First-principles data

When ordered In0.5Ga0.5P [Pmn2_1] (under biaxial strain of -2.25% in the (001) plane) is calculated with PBE, the energy relative to the unstrained structure is 8.209 meV/atom and the avg. in-plane stress (+ = tension) is -2.550 GPa.

We ran HSE06 on an ultrathin sheet of SbScSe2Te and found that its calculated band gap is 1.04 eV.

We ran r²SCAN on ordered Ga0.25Al0.75Se [I-42m] and found that its average DOS within approximately ±0.2 eV of the Fermi level is 0.082 states/eV per atom.

When NaSb [Fm-3m] is calculated with HSEsol, the calculated band gap is 0.00 eV. As measured, NaSb (P21/c) has a band gap of 0.82 eV.

We ran PBE on MnFe2Pt [Pmm2] and found that its V/N is 13.4 Å^3/atom.

When AlBN2 [P3m1] (at 2 GPa) is calculated with PBEsol (remark: without LO-TO splitting), the ω_max(Γ) is 1027 1/cm.

When CoRh [P-6m2] (under biaxial strain of -2% in the (0001) plane) is calculated with PBE, the average DOS within approximately ±0.2 eV of the Fermi level is 1.058 states/eV per atom, the Fermi velocity averaged over the Fermi surface is 3.750 10⁵ m/s, the spin polarization near the Fermi level is -26.04 %, the highest spin magnetic moment among all atomic sites is 1.984 Bohr magnetons, the energy relative to the unstrained structure is 16.59 meV/atom and the avg. in-plane stress (+ = tension) is -10.28 GPa.

When Ni2O5Ti [C2/c] is calculated with PBE+U, the V/N is 10.3 Å^3/atom.

When MoSi6W2 [C222] (under biaxial strain of +1.5% in the (001) plane) is calculated with PBEsol (remark: without LO-TO splitting), the ω_max(Γ) is 422 1/cm.

When Ag4CuNiSn2 [Pm] (-1.2% biaxial strain in the (001) plane) is calculated with PBE, the longest Ni bond length in the first coordination shell is 3.224 angstrom and the strain perpendicular to the (001) plane is 1.895 %.

We ran PBEsol on Co2CuNi [Imm2] (applied [100]–[010] shear of +3.6%) and found that its ⟨dNN⟩ is 2.430 angstrom, its shortest center-to-vertex distance in the Co coordination polyhedron is 2.424 angstrom and its longest Co bond length in the first coordination shell is 2.531 angstrom.

When AsIn3P2 [Cm] (ε_biax = -3% in the (001) plane, all other strains zero) is calculated with PBEsol, the ⟨dNN⟩ is 2.509 angstrom, the shortest center-to-vertex distance in the P coordination polyhedron is 2.493 angstrom and the longest P bond length in the first coordination shell is 2.528 angstrom.

We ran PBEsol+D3 on cubic CsI3Pb and found that its calculated band gap is 1.04 eV.

We ran LDA on SiZr [P6_3/mmc] (under biaxial strain of +0.8% in the (0001) plane) and found that its energy relative to the unstrained structure is 1.024 meV/atom and its avg. in-plane stress (+ = tension) is 1.166 GPa.

When Cd3Pt3Sn2 [Pm] (under biaxial strain of -2% in the (001) plane) is calculated with PBEsol, the unit cell dimension a is 5.588 angstrom, the unit-cell edge length b is 4.234 angstrom, the length of lattice vector c is 6.475 angstrom, the mass density is 12.59 g/cm^3, the ⟨dNN⟩ is 2.699 angstrom and the shortest center-to-vertex distance in the Pt coordination polyhedron is 2.628 angstrom.

When AlB3N3P [P3m1] (under an applied pressure of 1.5 GPa) is calculated with GFN1-xTB (tight binding), the average DOS within approximately ±0.2 eV of the Fermi level is 0.059 states/eV per atom.

We ran LDA on Cu2PbPAs [P4mm] and found that its average DOS within approximately ±0.2 eV of the Fermi level is 0.356 states/eV per atom.

We ran HSE06 on α-B3BiO6 and found that its calculated band gap is 5.30 eV. In the lab, B3BiO6 (C2) shows a band gap of 4.55 eV (single crystal).

We ran PW91 on PbAl2ZrO6 [P4/mmm] (remark: doubtful) and found that its direction-averaged hole mass mh (harmonic mean) is 0.718 m_0.

When AlTiCN [R3m] is calculated with PET-MAD-S 1.6 (machine-learned potential), the lowest zone-centre optic mode frequency (negative when imaginary) is 203.2 1/cm.

We ran MS2 on bcc Ta and found that its V/N is 17.6 Å^3/atom. In the lab, it shows a volume of 18.06 Å³/atom (diffraction).

We ran r²SCAN on AgBr8In2Rb [P-1] (under an applied pressure of 4 GPa) and found that its conduction-band effective mass is 0.40 m_0.

When B3Ba3CdF3Mg2O9 [R3] is calculated with SevenNet-0 (machine-learned potential), the E_f is -2.82 eV per atom.

We ran LDA on Co3Mn2Pt3 [Pmm2] (lattice parameters set to Mn2Co3Ni3 values) and found that its average DOS within approximately ±0.2 eV of the Fermi level is 1.306 states/eV per atom, its spin polarization near the Fermi level is 41.03 % and its highest spin magnetic moment among all atomic sites is 1.913 Bohr magnetons.